Computed values

With PET-MAD-S 1.6 (machine-learned potential), we obtain for CdSn₃TeSe₃ (#38) a volume of 27.8 Å³ per atom.
With PET-MAD-S 1.6 (machine-learned potential), we obtain for In₄Al₃P₅As₂ (#160) an elastic constant C44 of 30.48 GPa, a Poisson's ratio (Hill average) of 0.285, a Vickers hardness (empirical estimate) of 5.114 GPa, a longitudinal speed of sound in a polycrystal of 5.204 km/s, a transverse speed of sound in a polycrystal of 2.855 km/s and an elastic Debye temperature of 328.0 K.
With hybrid DFT (HSE06), we obtain for CsIBr (#8) a calculated smallest direct gap of 2.131 eV.
With LDA+SOC, we obtain for TiRuAl (#38) (uniaxial strain ∥ [001]: +3%) a density of states within about 0.4 eV of the Fermi level of 1.022 states/eV per atom.
Calculations on Nb5WC3N3 (P3m1) (-2.25% biaxial strain in the (10-10) plane, other dimensions held) with PET-OMAD-S (machine-learned potential) yield an energy relative to the unstrained cell of 26.78 meV/atom and a mean in-plane stress, positive in tension of -18.75 GPa.
With rev-vdW-DF2, we obtain for rhombohedral S ((112̄0) plane strained biaxially by -0.75%) a volume of 22.4 Å³ per atom. Experiment gives unstrained S (R-3) a volume of 24.10 Å³/atom (diffraction).
With rVV10, we obtain for CTe₂ (#136) (remark: doubtful) an electron effective mass of 0.53 electron masses.
Calculations on Ru₃Ni (#44) with DFT (LDA) yield a density of states within about 0.2 eV of the Fermi level of 1.087 states/eV per atom and a mean Fermi velocity of 3.345 10⁵ m/s.
Calculations on Cr₃Ga (#223) with DFT-PBEsol yield a density of states within about 0.2 eV of the Fermi level of 0.672 states/eV per atom.
Calculations on Rh₂Cu₄Al (#12) with DFT-PBEsol yield a mean distance from the Rh site to its 12 nearest neighbours of 2.623 Å.
With HSE12, we obtain for Pd₂Co₃Pt₂Ni (#119) a density of states within about 0.2 eV of the Fermi level of 0.312 states/eV per atom, a spin polarisation near the Fermi level of -40.03 % and a largest spin moment on one atom of 2.496 μB.
With TM, we obtain for Mn3Pt (Pm-3n) (remark: doubtful) a formation energy of 0.05 eV per atom.
Calculations on Rb₂CaCl₂I₂ (#139) with DFT-PBEsol yield an electron effective mass of 0.33 electron masses.
Calculations on LaNiBi₂ (#129) with PBEsol+DMFT yield a calculated band gap of 0.00 eV.
With DFT-PBEsol, we obtain for Lu₂ZnSi₂ (#71) a bulk modulus of 98 GPa.
Calculations on MgTe (Fm-3m) (-0.5% uniaxial strain along [001]) with HSE06+BSE yield a reflectance at 589 nm of 29.88 % and a refractive index at 589 nm of 3.412.